First-principles data

DD-RSH-CAM run on beta-MgMoO4 in C2/m finished: calculated widest band gap in the vicinity of the Fermi level = 7.480 eV, calculated HOMO-LUMO energy gap ΔEHL = 7.480 eV [expt.: optical gap = 4.97 eV (the energy at which the edge's Urbach tails converge, from 100 to 500 K, by optical absorption, on a single crystal)]
HSE12s run on Cd2Zn2STe3 in Pm, neutral tellurium-on-sulfur antisite defect (Te_S), supercell size: 32 atoms finished: calculated widest band gap in the vicinity of the Fermi level = 1.883 eV, calculated HOMO-LUMO energy gap ΔEHL = 1.883 eV